Computed values

tetragonal V2NdPbO5 in P4/mmm, tetragonal / DFT (PBEsol) / volume 12 Å³ per atom
orthorhombic Si3Ge2C3 in Cmm2, orthorhombic, +1.5% biaxial strain parallel to (001) / DFT (PBE) / energy difference ΔE with respect to the unstrained lattice 5.056 meV per atom / average in-plane stress (tensile positive) 3.987 GPa
hexagonal AlB5As6 in P-6m2, hexagonal / HSE06@PBE / calculated VBM–CBM gap 1.0 eV
orthorhombic NiPt2Pd in Pmmm, orthorhombic, uniaxially strained by -3.6% along [010] / PET-OMat-S (machine-learned potential) / volume 14 Å³ per atom
hexagonal Mo2Zr2C3Si in P6_3mc, hexagonal, uniaxially strained by -2% along [0001] / PET-MAD-S 1.6 (machine-learned potential) / energy difference ΔE with respect to the unstrained lattice 3.139 meV per atom / σ_uniaxial (tensile > 0) -3.953 GPa
hexagonal GaInSe3 in P6_3/mmc, hexagonal, with the lattice vectors of InGaS3 / DFT (PBE) (remark: without LO-TO splitting) / highest Γ-point phonon frequency 321 cm-1
trigonal SnSi5C6 in P3m1, trigonal, uniaxially strained by -1% along [1-100] / HSE06@PBE / calculated Eg (direct) 3.351 eV
WTa7 in P2/m / DFT (PBEsol) / DOS within ~0.2 eV of EF 1.139 states/eV per atom
rutile TiO2 in P42/mnm, +1.8% shear strain between [110] and [001] / DFT (PBEsol) (remark: without LO-TO splitting) / highest Γ-point phonon frequency 797 cm-1; vs experiment: unstrained TiO2 (rutile, P42/mnm): highest zone-centre phonon = 826 cm⁻¹ (Raman)
L12 Co3Nb / CHGNet 0.3.0 (machine-learned potential) / shear modulus (VRH average) 61.34 GPa / VRH-averaged elastic modulus E 167.8 GPa / elastic modulus C11 255.1 GPa / elastic modulus C12 189.4 GPa / elastic modulus C44 93.11 GPa / Poisson's ratio (Voigt–Reuss–Hill average) 0.368
KCoO2 in Cmme, +2% biaxial strain in the (110) plane, other dimensions held / PET-OMat-S (machine-learned potential) / energy difference ΔE with respect to the unstrained lattice 5.360 meV per atom / average in-plane stress (tensile positive) 2.707 GPa
tetragonal Cu2Ag3Co in P4mm, tetragonal, P = 4.5 GPa / SCAN / total magnetic moment per atom 0.3 μB/atom
MnP-type NiSi in Pnma, +1.5% biaxial strain in the (001) plane, other dimensions held / DFT (PBEsol) / average nearest-neighbour interatomic distance 2.282 Å / d_min(Si–first shell) 2.282 Å / longest Si–neighbour distance in the first coordination sphere 2.709 Å
ZnCd2Cl6, sheet / DFT-LDA / ionization potential 7.9 eV
orthorhombic SnTiS4 in Imma, orthorhombic, uniaxially strained by +1% along [010] / DFT (PBE) / a-axis length 6.980 Å / length of lattice vector b 7.510 Å / c-axis lattice parameter 10.33 Å / D_calc 3.616 g/cc / average nearest-neighbour interatomic distance 2.482 Å / d_min(Ti–first shell) 2.444 Å
tetragonal Co2CuMo in P4/mmm, tetragonal / DFT (PBE) / volume 12 Å³ per atom
cubic CdInLi2 in Fm-3m, cubic, P = 2 GPa / PET-OMat-S (machine-learned potential) / volume 18 Å³ per atom
cubic ordered Si0.125Ge0.875 in P-43m, cubic, -1% biaxial strain parallel to (001) / Tersoff (force field) / energy difference ΔE with respect to the unstrained lattice 2.183 meV per atom / average in-plane stress (tensile positive) -1.588 GPa
monoclinic WHfLi2O6 in C2, monoclinic / CHGNet 0.3.0 (machine-learned potential) / volume 13 Å³ per atom
Si4C3Ge in Amm2, +1.6% uniaxial strain along [010] / LAK / DOS within ~0.2 eV of EF 0.091 states/eV per atom
ScSbSe3, sheet / AM05 / E_vac − E_CBM 5.0 eV
orthorhombic NiFe5 in Cmmm, orthorhombic, -1.5% biaxial strain parallel to (001) / EAM (force field) / volume 11 Å³ per atom
hexagonal CoTi2P2 in P6_3/mmc, hexagonal / DFT (PBE) / volume 14 Å³ per atom
triclinic MnCuO2 in P-1, triclinic, P = 5 GPa / LDA+U / total magnetic moment per atom 0.0 μB/atom
W2CoPt in Pmm2, at 4 GPa / revTPSS / DOS within ~0.2 eV of EF 0.549 states/eV per atom / mean Fermi velocity ⟨vF⟩ 4.614 10⁵ m/s
IrPdGe in P4/nmm / DFT (PBEsol) / DOS within ~0.2 eV of EF 0.692 states/eV per atom
monoclinic ordered Zr0.5Hf0.5GeSi in C2, monoclinic, uniaxially strained by -2.25% along [001] / PW91 / calculated VBM–CBM gap 0.0 eV
rhombohedral Cu3NiPt in R3m, rhombohedral, +2% biaxial strain parallel to (0001) / DFT (PBEsol) / εzz (z normal to the (0001) plane) -1.481 %
SbIn in C2/m / DFT (PBE) / DOS within ~0.2 eV of EF 0.557 states/eV per atom / ħω_p (directional average) 8.253 eV / ρ × λ (directional average) 8.737 10⁻¹⁶ Ω m²
B-phase VO2, +1.6% biaxial strain parallel to (001) / DFT (PBE) / longest O–neighbour distance in the first coordination sphere 2.131 Å / εzz (z normal to the (001) plane) -1.552 %
cubic PbCsCl3 in Pm-3m, cubic, with the lattice vectors of CsPbBr3 / DFT (PBE) / average nearest-neighbour interatomic distance 3.252 Å / average distance from the Cl site to its 2 nearest neighbors 3.003 Å
orthorhombic GePt3S4 in Pmmm, orthorhombic / DFT-LDA / volume 19 Å³ per atom